Simulation summary

Task: estimate the GGA-PBE result for NiMnCd2O4 (P3m1) (superlattice with a 1 + 1 repeat) (remark: not the ground state).
Answer: N(E) within ~0.4 eV of E_F 0.398 states/eV per atom, spin polarisation in the vicinity of the Fermi level -36.12 % and largest local spin magnetic moment μ_spin 4.133 μB

Q: What does LDA give for an atomically thin sheet of SnS2?
A: The electron affinity is 5.5 eV.

Q: What does GGA-PBE give for NiPtGe2 (Pmc21)?
A: The volume is 15 Å3/atom.

Q: What does PBE+D3(BJ) give for WNbS2Se2 (Pm) (superlattice with a 2 + 2 repeat)?
A: The mean separation ⟨d⟩ between tungsten and its 6 closest neighbors is 2.485 Å and the mean separation ⟨d⟩ between niobium and its 6 closest neighbors is 2.514 Å.

Q: What does EAM (force field) give for Ag4Pt (R-3m)?
A: The volume is 16 Å3/atom.

Task: estimate the GGA-PBEsol result for rock-salt CsCl (Fm-3m).
Answer: volume 41 Å3/atom
In the lab, it shows a volume of 43.24 Å³/atom (diffraction).

Q: What does revPBE give for Lu2PBi (R-3m) (remark: doubtful: it includes the strain energy of another functional's geometry)?
A: The E_f is -1.1 eV atom⁻¹.

Task: estimate the PBE0@PBE result for an atomically thin sheet of InS (two monolayers stacked with a 180° twist, sulfur above sulfur).
Answer: calculated minimum direct energy gap 3.008 eV

Task: estimate the HSE06@PBE result for BiOCl (P4/nmm).
Answer: calculated band gap E_g 3.6 eV
As measured, it has a band gap of 3.4 eV.

Task: estimate the SevenNet-0 (machine-learned potential) result for TaNb5C3N3 (P-62m) (2 + 2 superlattice).
Answer: E_f -0.7 eV atom⁻¹

Q: What does EAM (force field) give for W3Mo (R-3m)?
A: The volume is 16 Å3/atom.

Q: What does GGA-PBEsol give for rock-salt HfC (Fm-3m)?
A: The volume is 12 Å3/atom.

Task: estimate the GGA-PBEsol result for SnPdAgCu (Pm) (superlattice with a 1 + 1 repeat).
Answer: N(E) within ~0.4 eV of E_F 0.353 states/eV per atom

Task: estimate the PBE+D3(BJ) result for an atomically thin sheet of In2S3 (180°-twisted bilayer, S-on-In stacking).
Answer: ionization energy 6.7 eV

Task: estimate the PET-OMat-S (machine-learned potential) result for MnP-type PdSi (Pnma).
Answer: volume 15 Å3/atom
Experimentally, it has a volume of 14.51 Å³/atom (diffraction).

Task: estimate the GGA-PBE result for BiAlTi2 (Pmma).
Answer: a 8.344 Å, unit-cell edge length b 3.948 Å, lattice parameter c 4.650 Å, ρ_calc 7.192 g/cm^3, avg. NN distance r_NN 2.877 Å and mean separation ⟨d⟩ between bismuth and its 12 closest neighbors 3.018 Å